Compound & Symmetry & System & Theory & Remark & Formation energy [eV/atom] & experimental value \\
\hline
Cl4 Ti1 & C2/c, no. 15 & - & MACE-MPA-0 (machine-learned potential) & doubtful: it includes the strain energy of another functional's geometry & -1.66 & - \\
Pb2WO5 & C2/m & - & DFT (PBEsol) & doubtful: it includes the strain energy of another functional's geometry & -1.71 & - \\
Mg1 N4 Si2 Zn1 & P2$_{1}$, no. 4 & - & SevenNet-l3i5 (machine-learned potential) & - & -1.02 & - \\
Pb6 Se3 Te5 Zn2 & Amm2, no. 38 & - & SevenNet-0 (machine-learned potential) & - & -0.41 & - \\
Cd2 Hg1 S5 Zn2 & Cm, no. 8 & - & PW91 & doubtful: it includes the strain energy of another functional's geometry & -0.63 & - \\
Ag1 Ti2 & I4/mmm, no. 139 & - & DFT-LDA & - & -0.09 & formation enthalpy -6.901 kJ/mol, or -0.02384 eV/atom (powder, direct synthesis calorimetry) \\
Ir3 La1 & R$\bar{3}$m, no. 166 & - & DFT (PBEsol) & - & -0.47 & - \\
Pt1 Si2 Ti1 & Pmn2$_{1}$, no. 31 & - & RPBE & doubtful: it includes the strain energy of another functional's geometry & -0.52 & - \\
As1 P1 Sn1 Zn1 & Cc, no. 9 & - & PET-MAD-S 1.6+D3(BJ) (machine-learned potential) & - & -0.27 & - \\
IrNi3Ge2Si2 & Pm & - & DFT-LDA & doubtful: it includes the strain energy of another functional's geometry & -0.47 & - \\
cubic K$_{2}$SiF$_{6}$ & - & - & SevenNet-0 (machine-learned potential) & - & -3.13 & formation enthalpy -2956 kJ/mol (298 K) \\
Td-WTe$_{2}$ & - & sheet, 1-layer slab & PBE+D3(BJ) & - & 0.04 & - \\
Bi1 Ge2 Sb3 Te8 & Cm, no. 8 & - & DFT-LDA & doubtful: it includes the strain energy of another functional's geometry & -0.09 & - \\
Ge2 Si3 Sn5 & R3m, no. 160 & - & DFT (PBEsol) & - & 0.16 & - \\
Al1 F5 K2 & P4/mmm, no. 123 & - & RPBE & - & -3.26 & - \\
CdZrNi2In & Cmmm & - & MACE-MPA-0 (machine-learned potential) & doubtful: it relaxed to a cell whose proportions differ from the given one's by over 8% & -0.21 & - \\